Simulation summary

PET-MAD-S 1.6 (machine-learned potential) gives Sn2CuAu (P-3m1, no. 164) a C44 of 31.04 GPa, a ν_VRH of 0.349, a longitudinal wave speed c_L in a polycrystal of 3.460 km/s, an isotropic aggregate V_S of 1.665 km/s and a Debye temperature from elastic constants of 202.9 K.
DFT-PBEsol predicts that zinc-blende beryllium sulfide (at 6 GPa) has a C44 of 89.94 GPa, a ν_VRH of 0.254, a longitudinal wave speed c_L in a polycrystal of 9.153 km/s, an isotropic aggregate V_S of 5.253 km/s and a Debye temperature from elastic constants of 731.7 K.
DFT-PBEsol gives ordered Si0.5Ge0.25Sn0.25 (P-4m2, no. 115) (-1% biaxial strain in the (001) plane) a C44 of 55.88 GPa, an energy relative to the unstrained structure of 1.880 meV atom⁻¹, a mean in-plane stress (negative in compression) of -1.269 GPa, a ν_VRH of 0.241, a longitudinal wave speed c_L in a polycrystal of 5.583 km/s and an isotropic aggregate V_S of 3.262 km/s.
MACE-MPA-0 (machine-learned potential) gives AlB2N2P (I-4m2) a C44 of 110.8 GPa, a ν_VRH of 0.257, a H_V (empirical estimate) of 13.69 GPa, a longitudinal wave speed c_L in a polycrystal of 9.306 km/s, an isotropic aggregate V_S of 5.322 km/s and a Debye temperature from elastic constants of 837.1 K.
DFT-PBEsol predicts that 3R-cuprous aluminate has a C44 of 37.93 GPa, a ν_VRH of 0.304, a longitudinal wave speed c_L in a polycrystal of 7.549 km/s, an isotropic aggregate V_S of 4.007 km/s and a Debye temperature from elastic constants of 620.3 K.
PET-OMat-S (machine-learned potential) predicts that MoPdSi2 (P4/mmm) has a C44 of 15.80 GPa, a ν_VRH of 0.409, a longitudinal wave speed c_L in a polycrystal of 5.314 km/s, an isotropic aggregate V_S of 2.084 km/s and a Debye temperature from elastic constants of 290.6 K.
DFT-PBEsol gives rock-salt yttrium monosulfide (Fm-3m, no. 225) (at 0.5 GPa) a C44 of 25.09 GPa, a ν_VRH of 0.296, a longitudinal wave speed c_L in a polycrystal of 5.910 km/s, an isotropic aggregate V_S of 3.184 km/s and a Debye temperature from elastic constants of 388.4 K. In the lab, YS (Fm-3m) shows a transverse speed of sound of 3.18 km/s (from the elastic constants, on a single crystal). In the lab, YS (Fm-3m) at ambient pressure shows a C44 of 30 GPa and a Poisson's ratio of 0.284 (single crystal, isotropic average of ultrasonic single-crystal elastic constants). In the lab, YS (NaCl structure, Fm-3m) at ambient pressure shows a Debye temperature of 387 K (from elastic constants, from measured elastic constants). In the lab, YS (NaCl type, Fm-3m) at ambient pressure shows a longitudinal speed of sound of 5794 m/s (polycrystal).
PET-OMat-S (machine-learned potential) predicts that InCu2Sn (P-6m2) has a C44 of 35.03 GPa, a ν_VRH of 0.368, a longitudinal wave speed c_L in a polycrystal of 3.583 km/s, an isotropic aggregate V_S of 1.638 km/s and a Debye temperature from elastic constants of 205.2 K.
DFT-PBEsol predicts that AlMoWCu (F-43m, no. 216) has a C44 of 101.2 GPa, a direction-averaged ω_p of 5.434 eV, a direction-averaged ρλ of 9.220 10⁻¹⁶ Ω m² and a ν_VRH of 0.399.
PET-OMAD-S (machine-learned potential) predicts that BiCa2 (I4/mmm, no. 139) has a C44 of 20.40 GPa, a ν_VRH of 0.204, a longitudinal wave speed c_L in a polycrystal of 3.572 km/s, an isotropic aggregate V_S of 2.179 km/s and a Debye temperature from elastic constants of 225.7 K.
PET-OMAD-S (machine-learned potential) predicts that Al3Cu2Ni (P4/mmm, no. 123) has a C44 of 85.02 GPa and a ν_VRH of 0.379.
PET-OMAD-S (machine-learned potential) gives ordered W0.25Mo0.75 (P4/mmm, no. 123) a C44 of 86.74 GPa, a ν_VRH of 0.334, a longitudinal wave speed c_L in a polycrystal of 5.630 km/s, an isotropic aggregate V_S of 2.808 km/s and a Debye temperature from elastic constants of 376.8 K.
PET-OMAD-S (machine-learned potential) gives Al5NbTi2 (P4/mmm, no. 123) a C44 of 89.12 GPa, a ν_VRH of 0.229, a longitudinal wave speed c_L in a polycrystal of 6.886 km/s, an isotropic aggregate V_S of 4.083 km/s and a Debye temperature from elastic constants of 537.0 K.
DFT-PBEsol predicts that CsCl-type TlCa has a C44 of 31.86 GPa, a ν_VRH of 0.272, a longitudinal wave speed c_L in a polycrystal of 2.941 km/s, an isotropic aggregate V_S of 1.647 km/s and a Debye temperature from elastic constants of 179.8 K.
PET-OMAD-S (machine-learned potential) gives Al3As2Sb (I-4m2, no. 119) a C44 of 42.62 GPa, a ν_VRH of 0.273, a H_V (empirical estimate) of 4.877 GPa, a longitudinal wave speed c_L in a polycrystal of 5.135 km/s, an isotropic aggregate V_S of 2.869 km/s and a Debye temperature from elastic constants of 325.8 K.
DFT-PBEsol predicts that rhodium aluminide (R-3m, no. 166) has a C44 of 107.0 GPa, a highest phonon frequency at q = 0 for the cell used in the calculation of 322.6 1/cm, a ν_VRH of 0.277, a longitudinal wave speed c_L in a polycrystal of 6.646 km/s, an isotropic aggregate V_S of 3.694 km/s and a Debye temperature from elastic constants of 519.1 K.
PET-OMAD-S (machine-learned potential) gives GaCaGeH (P3m1, no. 156) a C44 of 33.53 GPa, a ν_VRH of 0.243, a longitudinal wave speed c_L in a polycrystal of 4.680 km/s, an isotropic aggregate V_S of 2.726 km/s and a Debye temperature from elastic constants of 350.7 K.
PET-OMat-S (machine-learned potential) predicts that AlWN2 (P3m1, no. 156) has a C44 of 78.30 GPa, a ν_VRH of 0.334, a longitudinal wave speed c_L in a polycrystal of 6.314 km/s, an isotropic aggregate V_S of 3.155 km/s and a Debye temperature from elastic constants of 470.6 K.
DFT-PBEsol predicts that gold has a C44 of 34.88 GPa, a direction-averaged ω_p of 8.926 eV, a direction-averaged ρλ of 8.366 10⁻¹⁶ Ω m², a ν_VRH of 0.435, a longitudinal wave speed c_L in a polycrystal of 3.278 km/s and an isotropic aggregate V_S of 1.109 km/s. When it is measured, the C44 is 42.4 GPa (cubic, single crystal, 298 K, adiabatic), the plasma energy is 9.1 eV (Drude model parameter), the Poisson's ratio is 0.44 (polycrystal, 295 K), the longitudinal speed of sound is 3.24 km/s (polycrystal, 295 K) and the transverse speed of sound is 1200 m/s, or 1.2 km/s (293 K, hard drawn).
PET-OMAD-S (machine-learned potential) predicts that ilmenite CdTiO3 (R-3) has a C44 of 36.18 GPa, a ν_VRH of 0.362, a longitudinal wave speed c_L in a polycrystal of 6.223 km/s, an isotropic aggregate V_S of 2.890 km/s and a Debye temperature from elastic constants of 426.5 K. As measured, it has a longitudinal speed of sound of 6.49 km/s (ilmenite structure, polycrystal) and a transverse speed of sound of 3.23 km/s (ilmenite structure, polycrystal).
vdW-DF-cx predicts that Cd2AgAu (Fm-3m, no. 225) has a C44 of 66.11 GPa and a ν_VRH of 0.388.
DFT-PBE predicts that HfSiC2 (P-4m2, no. 115) has a C44 of 26.55 GPa, a ν_VRH of 0.381, a longitudinal wave speed c_L in a polycrystal of 5.587 km/s, an isotropic aggregate V_S of 2.450 km/s and a Debye temperature from elastic constants of 347.5 K.
PET-OMAD-S (machine-learned potential) predicts that LiRbS (P4/nmm, no. 129) has a C44 of 13.78 GPa, a ν_VRH of 0.227, a longitudinal wave speed c_L in a polycrystal of 4.056 km/s, an isotropic aggregate V_S of 2.412 km/s and a Debye temperature from elastic constants of 280.1 K.
DFT-PBEsol predicts that LaCsS2 (R-3m, no. 166) has a C44 of 21.29 GPa, a highest phonon frequency at q = 0 for the cell used in the calculation of 240.2 1/cm, a ν_VRH of 0.271, a longitudinal wave speed c_L in a polycrystal of 3.970 km/s, an isotropic aggregate V_S of 2.224 km/s and a Debye temperature from elastic constants of 233.3 K.